First-principles data

crystal & space group & system & expt. & method & remark & calculated band gap [eV] \\
\hline
Al$_{2}$MgO$_{4}$ & Fd-3m & in the unit cell of MgGa$_{2}$O$_{4}$ & - & B3LYP & - & 6.7 \\
Nb$_{2}$Ti$_{4}$C$_{3}$N$_{3}$ & Pm & ε$_{biax}$ = +0.8% in the (001) plane & - & MS2 & - & 0.0 \\
ordered ScIn$_{0.5}$Ga$_{0.5}$S$_{3}$ & Cm & (001)-plane biaxial strain: +2%, cell clamped out of plane & - & r²SCAN+rVV10 & - & 1.8 \\
half-Heusler CoTiSb & F-43m & ε$_{biax}$ = -2% in the (111) plane & - & revPBE & - & 1.0 \\
VO$_{2}$ & P4$_{2}$/mnm & in the unit cell of NbO$_{2}$ & unstrained VO2 (P21/c): band gap 0.6 eV & LDA & - & 0.0 \\
InAlPAs & Pmm2 & - & - & revPBE & - & 1.0 \\
HgZnTe2 & P-4m2 & -2.25% uniaxial strain along [110] & - & PBEsol & - & 0.0 \\
ordered Mg$_{0.5}$Cd$_{0.5}$S & P3m1 & - & - & PBE & - & 2.1 \\
ordered MoS$_{0.5}$Se$_{1.5}$ & - & freestanding sheet & - & WC & - & 1.6 \\
Al$_{6}$N$_{5}$P & Cm & (001)-plane biaxial strain: -3%, cell clamped out of plane & - & HSE06@PBE & - & 1.4 \\
Ni$_{2}$Pd$_{3}$CoFe$_{2}$ & Pmmm & - & - & optB88-vdW & - & 0.0 \\
PbGe$_{2}$C & R3m & ε$_{biax}$ = +0.8% in the (11-20) plane & - & PBEsol & - & 0.0 \\
Bi$_{2}$V$_{3}$Sc$_{3}$ & Amm2 & under 2 GPa & - & PBEsol & doubtful & 0.0 \\
In$_{2}$BAlN$_{4}$ & I-4 & - & - & PW91 & - & 1.4 \\
3C-SiC & F-43m & ε$_{biax}$ = -2% in the (001) plane & unstrained SiC (3C, F-43m): band gap 2.2 eV (bulk) & HSE06@PBE & - & 2.1 \\
pyrochlore Y2Hf2O7 & Fd-3m & - & - & PBEsol & - & 3.3 \\
Al$_{2}$BiScO$_{6}$ & R3 & - & - & mBJ & - & 3.9 \\
PbAg$_{2}$P$_{2}$O$_{7}$ & P-1 & -3% [100] uniaxial strain, lateral dimensions fixed & - & PBEsol & - & 2.1 \\
ordered MoS$_{0.5}$Se$_{0.5}$Te & P3m1 & ε$_{biax}$ = +0.75% in the (0001) plane & - & PBE+D3(BJ) & - & 0.2 \\
ordered Cd$_{0.75}$Zn$_{0.25}$Se$_{0.25}$Te$_{0.75}$ & R3m & under 1 GPa & - & SCAN & - & 0.7 \\
CdZn4S5 & R3m & +1.5% uniaxial strain along [0001] & CdZn4S5 (alloy, F-43m): band gap 3.25 eV (film, 190 nm, optical absorption) & PBE+D3(BJ) & - & 1.6 \\
AlMn$_{2}$P & P2$_{1}$ & - & - & PBE & - & 0.0 \\
cubic PbHfO3 & Pm-3m & - & PbHfO3 (perovskite, Pbam): band gap 3.4 eV (optical measurement) & HSE06 & - & 3.5 \\
W$_{5}$Ta$_{5}$N$_{12}$ & P321 & - & - & r2SCAN & - & 0.0 \\
PbMgSSe & P3m1 & - & - & GW (G₀W₀@LDA) & - & 1.7 \\
ZrTiN2 & R-3m & -3.6% uniaxial strain along [11-20] & - & TPSS & - & 0.0 \\
BaPbSn2O6 & I-42m & on the lattice of SrPbSn2O6 & - & PBE & - & 1.4 \\
Ga$_{2}$BiLaO$_{6}$ & R32 & - & - & PBE & - & 2.4 \\
Na$_{3}$PAs$_{2}$I$_{2}$ & Fmm2 & - & - & PBEsol & - & 1.1 \\
GeTiO3 & Amm2 & - & - & PBEsol+U & - & 2.3 \\
MgSiS3 & - & sheet & - & rev-vdW-DF2 & - & 0.0 \\
ZrPbO$_{3}$ & Amm2 & ε$_{biax}$ = -3% in the (001) plane & - & LDA & - & 2.6 \\